compound	space group	functional	result	lab value
NaCuO	No. 139	DFT-r2SCAN	density 3.814 g/cm³; mean distance to the nearest neighbour 1.999 Å; lattice constant a 8.749 Å; lattice constant c 4.665 Å; mean distance from the Na site to its 4 nearest neighbours 2.350 Å	a = 8.87, c = 4.67 Å (diffraction)
NaTlS2	No. 187	DFT-HSE06	density 4.358 g/cm³; mean distance to the nearest neighbour 2.629 Å; lattice constant a 4.955 Å; lattice constant c 5.223 Å; mean distance from the Na site to its 6 nearest neighbours 3.258 Å	-